DFT results

(001) monoclinic zinc diarsenide surface, 3.9 Å film by HSE06 hybrid DFT => theoretical energy gap 1.13 eV [expt.: bulk ZnAs2 (monoclinic, P21/c): band gap = 1.05 eV (exciton optical spectroscopy)]
vanadium (V) (#229), (11-20) surface plane, 10.7 Å film by DFT (PBEsol) => E<sub>surf</sub> 2.66 J m⁻² [expt.: V (bcc, Im-3m): mean surface energy = 2.5 J/m²]
(010) MoTa<sub>3</sub> surface (#11), 9.2 Å film by r2SCAN meta-GGA => work function φ 4.78 eV
Ba3Pd4Zn4 (I-42m), In substituting for Zn, 1 in 12 by DFT (PBEsol) => energy of substitution -0.24 eV
B<sub>4</sub>InSb<sub>5</sub> (#8), V<sub>B</sub><sup>0</sup> defect (site 2 of 2), 30-atom cell, from the pure elements by SevenNet-0 (machine-learned potential) => formation energy -0.20 eV
ordered In<sub>0.1</sub>Ga<sub>0.3</sub>Al<sub>0.6</sub>As<sub>0.6</sub>Sb<sub>0.4</sub> (#5) by HSE06 hybrid DFT => average bond length from Ga to its 4 closest atoms 2.495 Å, average bond length from In to its 4 closest atoms 2.632 Å
IrBiP (P21/c), (001) surface, 8.8 Å film by r2SCAN meta-GGA => theoretical energy gap 0.00 eV
MnS<sub>4</sub>Y<sub>2</sub> (#36) by DFT (PBEsol) (remark: not the ground state; doubtful: the moment doesn't fit the electron count, so bands are partly filled on this k-mesh) => average DOS within approximately ±0.4 eV of the Fermi level 0.220 states/eV per atom, spin polarization ratio near the Fermi energy 81.20 %, maximum site-projected spin moment 4.222 μ_B
Al<sub>5</sub>As<sub>2</sub>GaP<sub>4</sub> (#156), Ga<sub>P</sub><sup>0</sup> defect (site 1 of 4), 36-atom cell by HISS (remark: doubtful: the moment doesn't fit the electron count, so bands are partly filled on this k-mesh) => theoretical width of the largest electronic gap close to E<sub>F</sub> 0.725 eV, theoretical HOMO-LUMO gap 0.000 eV, net spin magnetisation per cell 1 μ_B, maximum site-projected spin moment 0.175 μ_B
ordered In<sub>0.25</sub>Ga<sub>0.5</sub>Al<sub>0.25</sub>Sb (#38), Al<sub>Ga</sub><sup>0</sup> defect, 32-atom cell, from the pure elements by r2SCAN meta-GGA => formation energy -0.10 eV
SrCa2Au (P4mm), neutral Sr-on-Ca antisite (next to 4 Au, 8 Ca and 1 Sr), 32-atom cell by HSE06 hybrid DFT => average DOS within approximately ±0.4 eV of the Fermi level 0.715 states/eV per atom
Au<sub>3</sub>In<sub>4</sub>Sn<sub>2</sub> (#164), V<sub>Sn</sub><sup>0</sup> defect, 36-atom cell, from the pure elements by PET-OMat-S (machine-learned potential) => formation energy 0.57 eV
Y2Pt4NiGa3 (C222), Si substituting for Ga (8-fold site), 1 in 9 by r2SCAN meta-GGA => average DOS within approximately ±0.4 eV of the Fermi level 0.533 states/eV per atom
AlGaMgTe<sub>4</sub> (#5) by r2SCAN meta-GGA => electron effective mass m* 0.47 m₀
Bi<sub>2</sub>O<sub>12</sub>S<sub>3</sub> (#15), Ti<sub>Bi</sub> defect, 1 in 4 by r2SCAN meta-GGA => a-axis length 17.17 Å, b-axis lattice constant 6.687 Å, unit cell dimension c 8.632 Å, ΔV<sub>atom</sub>/V<sub>atom</sub> -0.748 %
RuNi3Al4 (P4/mmm), (110) surface, 10.4 Å film by DFT (PBEsol) => work function φ 4.86 eV
CaIn<sub>2</sub> (#194) by LAK => average DOS within approximately ±0.4 eV of the Fermi level 0.160 states/eV per atom
(11-20) CuLa<sub>2</sub>Si surface (#160), 6.3 Å film by HISS (remark: doubtful: it includes the strain energy of another functional's geometry) => E<sub>surf</sub> 0.97 J m⁻²
(101) Co<sub>2</sub>Fe<sub>6</sub>N surface (#139), 4.1 Å film by DFT (PBEsol) => E<sub>surf</sub> 2.69 J m⁻²
BaInMgSr (#216) by HSE06 hybrid DFT => average DOS within approximately ±0.2 eV of the Fermi level 0.697 states/eV per atom, Fermi-surface average of v<sub>F</sub> 4.683 10⁵ m/s
Co<sub>8</sub>Ge<sub>4</sub>Li<sub>3</sub>Zn (#139) by HSE06 hybrid DFT => average DOS within approximately ±0.4 eV of the Fermi level 0.230 states/eV per atom
(101) AuNi<sub>2</sub>Zr<sub>2</sub> surface (#127), 10.4 Å film by HSE06 hybrid DFT => theoretical energy gap 0.00 eV
Co<sub>5</sub>NiS<sub>8</sub> (#119), Ni<sub>S</sub><sup>0</sup> defect (next to 3 Co and 1 Ni), 28-atom cell, from the pure elements by r2SCAN+rVV10 => formation energy 3.73 eV
Cu<sub>9</sub>NiPt<sub>2</sub> (#164), Fe<sub>Pt</sub> defect, 1 in 6 by r2SCAN meta-GGA => average DOS within approximately ±0.4 eV of the Fermi level 0.529 states/eV per atom, spin polarization ratio near the Fermi energy -21.04 %, net spin magnetisation per cell 3.964 μ_B, maximum site-projected spin moment 3.215 μ_B
(010) BiLaO<sub>2</sub>Se surface (#11), 8.1 Å film by r2SCAN+D4 => electron affinity (EA) 1.64 eV
HfZr3N4 (P-6m2) by DFT-LDA => average DOS within approximately ±0.4 eV of the Fermi level 0.268 states/eV per atom
BaInPdSn<sub>2</sub>, film with its surfaces parallel to the (100) planes, about 10 Å thick (on the ordered crystal's own axes), with Cd for the outermost In by PBEsol+DMFT => max. long-lived d moment (PM state) 0.006 μ_B, max. instantaneous d moment 0.604 μ_B, quasiparticle mass enhancement factor m*/m<sub>b</sub> 1.001
Ca<sub>4</sub>Pd<sub>3</sub>Rh (#123), Rh<sub>Ca</sub><sup>0</sup> defect, 32-atom cell by r2SCAN meta-GGA => average displacement of first-nearest-neighbor atoms away from the defect site -0.215 Å, largest displacement of a host atom 0.291 Å
CGeHfZr (#187) by rVV10 => average DOS within approximately ±0.4 eV of the Fermi level 0.368 states/eV per atom
(001) Al<sub>2</sub>Ru surface (#70), 4.4 Å film by HSE06 hybrid DFT => theoretical energy gap 0.00 eV [expt.: bulk Al2Ru (Fddd): band gap = 0.3 eV (polycrystal, 95% dense, Arrhenius fit of resistivity above 500 K)]
TiV2Ir (F-43m), neutral Ti-on-V antisite (next to 4 Ti and 4 V), 32-atom cell by r2SCAN+D3(BJ) => average DOS within approximately ±0.4 eV of the Fermi level 0.817 states/eV per atom
AgCaPdSi<sub>2</sub>, film with its surfaces parallel to the (100) planes, about 10 Å thick, with Cu for the outermost Ag by DFT (PBEsol) => mean distance to the closest neighbouring atom 2.527 Å, thickness excluding van der Waals radii 8.787 Å, d<sub>NN</sub> between a substituted site and the rest of the film 2.336 Å